How well do first-principles methods describe HgO (Imm2)?

Volume. Calculations give 17.71 Å³/atom with PBE+D4. In the lab it is 16.13 Å³/atom (diffraction).